DFT results

1. orthorhombic tridymite (silica) [#20], under uniaxial strain of +4.5% in the [010] direction, other dimensions fixed: non-SCC DFTB (tight binding) energy relative to the unstrained cell 8.649 meV/atom, uniaxial stress, positive in tension 4.678 GPa
2. wurtzite cadmium sulfide: LDA volume 24.4 Å³ per atom [experimental value: volume = 25.12 Å³/atom (diffraction)]
3. TaP (tantalum phosphide) [#109], uniaxial strain ∥ [100]: -3%: PET-OMAD-S (machine-learned potential) energy relative to the unstrained cell 10.49 meV/atom, uniaxial stress, positive in tension -7.329 GPa
4. WP2 [C2/m], -1.5% uniaxial strain along [100]: PBEsol longest distance from P to its first shell of neighbours 2.748 Å, mean transverse strain 0.344 %